MACE-MPA-0 (machine-learned potential) run on SbSc2Se in R-3m, rhombohedral (remark: without LO-TO splitting) finished: highest zone-center phonon frequency = 182 cm-1
HSE06 run on SrMgCr2O8 in I-4m2 finished: volume = 13.6 Å³/atom
HSE06 run on ruthenium gallium chloride RuGaCl6 in R-3, rhombohedral, under biaxial strain of +1.5% in the (0001) plane finished: volume = 21.4 Å³/atom
DD-RSH-CAM run on CaZnPH in P63mc finished: calculated smallest direct gap = 3.084 eV
HSE06 run on Al2Ga4PSb5 in R3, rhombohedral, under biaxial strain of -4.5% in the (10-10) plane finished: calculated band gap = 0.40 eV
r2SCAN run on nickel telluride Ni2Te in Cmcm, orthorhombic, lattice parameters set to Ni2Se values finished: density of states within about 0.2 eV of the Fermi level = 0.938 states/eV per atom
HSE06+D3(BJ) run on C4H4TlI3N2 in P-1, triclinic, at 4 gigapascals finished: calculated smallest direct gap = 2.340 eV
r2SCAN run on Sr-Al compound SrAl6 in P4/mmm, tetragonal finished: density = 2.684 g/cm³, mean distance to the nearest neighbour = 2.692 Å, lattice constant a = 4.346 Å, lattice constant c = 8.174 Å, mean distance from the Al site to its first shell of neighbours = 2.623 Å
PBEsol run on U-Co-Al compound U2Co3Al in P63/mmc, hexagonal finished: density of states within about 0.4 eV of the Fermi level = 1.592 states/eV per atom
HSE06+D3 run on C2H8BrN in C2/m finished: calculated smallest direct gap = 6.313 eV, hole mass (harmonic mean over directions) = 1.970 m_e
mBEEF run on magnesium cadmium mercury telluride Mg2CdHg4Te7 in R3m, rhombohedral (remark: doubtful: the gap is so narrow that the bands may be crossed or inverted) finished: calculated smallest direct gap = 0.025 eV
LDA run on Co-Pt compound CoPt in P-3m1, trigonal, (0001) biaxial strain, ε∥ = +1%, ε⊥ = 0 (remark: doubtful) finished: magnetocrystalline anisotropy (positive for an easy axis) = 0.019 meV/atom, magnetocrystalline anisotropy per volume (positive for an easy axis) = 0.232 MJ/m³; vs lab value: unstrained CoPt (P4/mmm): magnetic anisotropy constant 4.9 MJ/m³
PET-MAD-S 1.6 (machine-learned potential) run on Ca-Mg-Ag-Ga compound Ca2MgAg4Ga3 in P-4m2, tetragonal finished: shear modulus (Hill average) = 13.41 GPa, Young's modulus (Hill average) = 37.48 GPa, elastic constant C11 = 62.15 GPa, elastic constant C12 = 56.55 GPa, elastic constant C13 = 58.79 GPa, elastic constant C33 = 84.61 GPa
PBEsol run on Ag-Cu-In-Bi compound AgCuIn2Bi4 in P3m1, trigonal finished: density of states within about 0.2 eV of the Fermi level = 0.512 states/eV per atom
optPBE-vdW run on Mn-Al compound Mn2Al in I4/mmm, tetragonal, under biaxial strain of +1% in the (110) plane finished: volume = 11.8 Å³/atom
PBEsol run on La2ScNi9 in R-3m finished: volume = 14.0 Å³/atom